- cubic KY3F10: r2SCAN meta-GGA shear modulus 46.1 GPa, Young's modulus 119 GPa, Poisson ratio 0.29, density 4.29 g/cm³, hydrostatic bulk modulus 94.2 GPa, universal anisotropy index 0.01; vs expt.: density = 4.28 g/cm³ (cubic, 300 K)
- La4Pt3Cu (space group Pmm2, orthorhombic): r2SCAN meta-GGA shear modulus 17.5 GPa, Young's modulus 48.9 GPa, Poisson ratio 0.39, density 9.87 g/cm³, hydrostatic bulk modulus 77.1 GPa, universal anisotropy index 0.93
- Ca2OsH6 (space group Fm-3m, cubic): r2SCAN meta-GGA shear modulus 45.0 GPa, Young's modulus 109 GPa, Poisson ratio 0.21, density 4.89 g/cm³, hydrostatic bulk modulus 63.3 GPa, universal anisotropy index 0.06
- NbCuGa2 (space group P4/mmm, tetragonal): r2SCAN meta-GGA shear modulus 85.3 GPa, Young's modulus 215 GPa, Poisson ratio 0.26, density 8.38 g/cm³, hydrostatic bulk modulus 152 GPa, universal anisotropy index 0.04
- Os2B3 (space group P63/mmc, hexagonal): r2SCAN meta-GGA shear modulus 219 GPa, Young's modulus 544 GPa, Poisson ratio 0.25, density 14.4 g/cm³, hydrostatic bulk modulus 349 GPa, universal anisotropy index 0.29; vs expt.: density = 14.48 g/cm³ (hexagonal, theoretical density), bulk modulus = 396 GPa (equation of state)
- Ni5Al3 (space group Cmmm, orthorhombic): r2SCAN meta-GGA shear modulus 85.8 GPa, Young's modulus 223 GPa, Poisson ratio 0.30, density 6.85 g/cm³, hydrostatic bulk modulus 188 GPa, universal anisotropy index 1.4; vs expt.: Young's modulus = 196 GPa, density = 6.7 g/cm³
- CaFe4Sb12 skutterudite: r2SCAN meta-GGA shear modulus 54.5 GPa, Young's modulus 131 GPa, Poisson ratio 0.20, density 7.36 g/cm³, hydrostatic bulk modulus 73.4 GPa, universal anisotropy index 0.35; vs expt.: bulk modulus = 87 GPa (filled skutterudite, 300 K, high-pressure synchrotron powder XRD)
- Sc2W3O12 (space group P2/c, monoclinic): r2SCAN meta-GGA shear modulus 53.9 GPa, Young's modulus 142 GPa, Poisson ratio 0.32, density 6.75 g/cm³, hydrostatic bulk modulus 131 GPa, universal anisotropy index 0.93; vs expt.: Sc2W3O12 (Pbcn): density = 4.49 g/cm³
- FeAl2O4 (space group I41/amd, tetragonal): r²SCAN+U shear modulus 86.1 GPa, Young's modulus 227 GPa, Poisson ratio 0.32, density 4.26 g/cm³, hydrostatic bulk modulus 206 GPa, universal anisotropy index 1.1; vs expt.: FeAl2O4 (Fd-3m): bulk modulus = 211 GPa; FeAl2O4 (hercynite spinel, Fd-3m): shear modulus = 84 GPa; FeAl2O4 (hercynite, Fd-3m): density = 4.3 g/cm³; FeAl2O4 (spinel, Fd-3m): Poisson's ratio = 0.324 (298 K, Hill average from single-crystal constants, ultrasonic pulse)
- PdSnP (space group P21/c, monoclinic): r2SCAN meta-GGA shear modulus 48.5 GPa, Young's modulus 127 GPa, Poisson ratio 0.31, density 7.35 g/cm³, hydrostatic bulk modulus 106 GPa, universal anisotropy index 2.4
- Gd3In5 (space group Cmcm): r2SCAN meta-GGA shear modulus 25.0 GPa, Young's modulus 66.0 GPa, Poisson ratio 0.32, density 8.24 g/cm³, hydrostatic bulk modulus 60.9 GPa, universal anisotropy index 0.26
- Pt2PdIn (space group P4/mmm, tetragonal): r2SCAN meta-GGA shear modulus 55.6 GPa, Young's modulus 153 GPa, Poisson ratio 0.37, density 15.8 g/cm³, hydrostatic bulk modulus 198 GPa, universal anisotropy index 0.86
- Mo4MnSi3 (space group I4/mcm): r2SCAN meta-GGA shear modulus 126 GPa, Young's modulus 320 GPa, Poisson ratio 0.27, density 7.86 g/cm³, hydrostatic bulk modulus 229 GPa, universal anisotropy index 0.07
- Al2CrS4 (space group I-4, tetragonal): r2SCAN meta-GGA shear modulus 20.8 GPa, Young's modulus 53.9 GPa, Poisson ratio 0.30, density 2.54 g/cm³, hydrostatic bulk modulus 42.9 GPa, universal anisotropy index 1.2; vs expt.: Al2CrS4 (spinel, Fd-3m): density = 3.19 g/cm³ (X-ray density)
- GaPSeS3 (space group P1): r2SCAN meta-GGA shear modulus 17.6 GPa, Young's modulus 42.9 GPa, Poisson ratio 0.22, density 3.20 g/cm³, hydrostatic bulk modulus 23.8 GPa, universal anisotropy index 2.1
- InIrS (space group Pmn21, orthorhombic): r2SCAN meta-GGA shear modulus 61.4 GPa, Young's modulus 157 GPa, Poisson ratio 0.28, density 10.2 g/cm³, hydrostatic bulk modulus 115 GPa, universal anisotropy index 0.36
- RbYSe4 (space group P4/nbm, tetragonal): r²SCAN+rVV10 shear modulus 24.2 GPa, Young's modulus 60.5 GPa, Poisson ratio 0.25, density 4.89 g/cm³, hydrostatic bulk modulus 38.8 GPa, universal anisotropy index 1.4
- CaZn2GaAl (space group Imm2, orthorhombic): r2SCAN meta-GGA shear modulus 37.7 GPa, Young's modulus 95.3 GPa, Poisson ratio 0.26, density 4.71 g/cm³, hydrostatic bulk modulus 66.7 GPa, universal anisotropy index 0.41
- Zr2TiNiIr2Al3 (space group Amm2, orthorhombic): r2SCAN meta-GGA shear modulus 75.0 GPa, Young's modulus 196 GPa, Poisson ratio 0.31, density 8.63 g/cm³, hydrostatic bulk modulus 169 GPa, universal anisotropy index 1.1
- Y12Fe6Ga (space group Im-3, cubic): r2SCAN meta-GGA shear modulus 27.1 GPa, Young's modulus 69.7 GPa, Poisson ratio 0.29, density 5.22 g/cm³, hydrostatic bulk modulus 54.0 GPa, universal anisotropy index 0.08
- C2H6KN4O4P (space group Fdd2, orthorhombic): r²SCAN+rVV10 shear modulus 14.7 GPa, Young's modulus 38.4 GPa, Poisson ratio 0.30, density 2.08 g/cm³, hydrostatic bulk modulus 31.7 GPa, universal anisotropy index 1.3
- Fe2Zn (space group Cmcm, orthorhombic): r2SCAN meta-GGA shear modulus 60.8 GPa, Young's modulus 161 GPa, Poisson ratio 0.32, density 8.07 g/cm³, hydrostatic bulk modulus 148 GPa, universal anisotropy index 5.3
- Cu2MoO4(SeO3) (space group P21/c, monoclinic): r²SCAN+rVV10 shear modulus 27.0 GPa, Young's modulus 70.8 GPa, Poisson ratio 0.31, density 4.71 g/cm³, hydrostatic bulk modulus 54.1 GPa, universal anisotropy index 2.9; vs expt.: density = 4.607 g/cm³ (calculated from unit cell, X-ray)
- Ca2NiPdN (space group P4/mmm, tetragonal): r2SCAN meta-GGA shear modulus 45.8 GPa, Young's modulus 117 GPa, Poisson ratio 0.28, density 4.93 g/cm³, hydrostatic bulk modulus 81.9 GPa, universal anisotropy index 1.2
- Zr3Ge2 (space group P4/mbm, tetragonal): r2SCAN meta-GGA shear modulus 85.5 GPa, Young's modulus 210 GPa, Poisson ratio 0.23, density 7.14 g/cm³, hydrostatic bulk modulus 130 GPa, universal anisotropy index 0.18
- MgAs4 (space group P41212): r2SCAN meta-GGA shear modulus 30.6 GPa, Young's modulus 76.0 GPa, Poisson ratio 0.24, density 4.58 g/cm³, hydrostatic bulk modulus 49.2 GPa, universal anisotropy index 0.22; vs expt.: density = 4.62 g/cm³
- SrPd2GeAs (space group I4mm, tetragonal): r2SCAN meta-GGA shear modulus 36.8 GPa, Young's modulus 97.2 GPa, Poisson ratio 0.32, density 7.52 g/cm³, hydrostatic bulk modulus 89.6 GPa, universal anisotropy index 0.56
- Mo2O3 (space group R-3c, rhombohedral): r²SCAN+U shear modulus 59.2 GPa, Young's modulus 161 GPa, Poisson ratio 0.36, density 6.62 g/cm³, hydrostatic bulk modulus 195 GPa, universal anisotropy index 2.4
- TaNi4Au (space group F-43m, cubic): r2SCAN meta-GGA shear modulus 107 GPa, Young's modulus 280 GPa, Poisson ratio 0.31, density 13.7 g/cm³, hydrostatic bulk modulus 241 GPa, universal anisotropy index 0.07
- Ta2Mn3Ir (space group R-3m, rhombohedral): r2SCAN meta-GGA shear modulus 118 GPa, Young's modulus 289 GPa, Poisson ratio 0.23, density 13.5 g/cm³, hydrostatic bulk modulus 176 GPa, universal anisotropy index 0.17
- Co(H3PO4)2(H2PO4)2 (space group P-1): r²SCAN+U+rVV10 shear modulus 18.8 GPa, Young's modulus 48.0 GPa, Poisson ratio 0.27, density 2.57 g/cm³, hydrostatic bulk modulus 33.3 GPa, universal anisotropy index 1.3
- Ba4Ag3Zn (space group Pmm2, orthorhombic): r2SCAN meta-GGA shear modulus 8.3 GPa, Young's modulus 22.0 GPa, Poisson ratio 0.33, density 5.36 g/cm³, hydrostatic bulk modulus 20.7 GPa, universal anisotropy index 0.88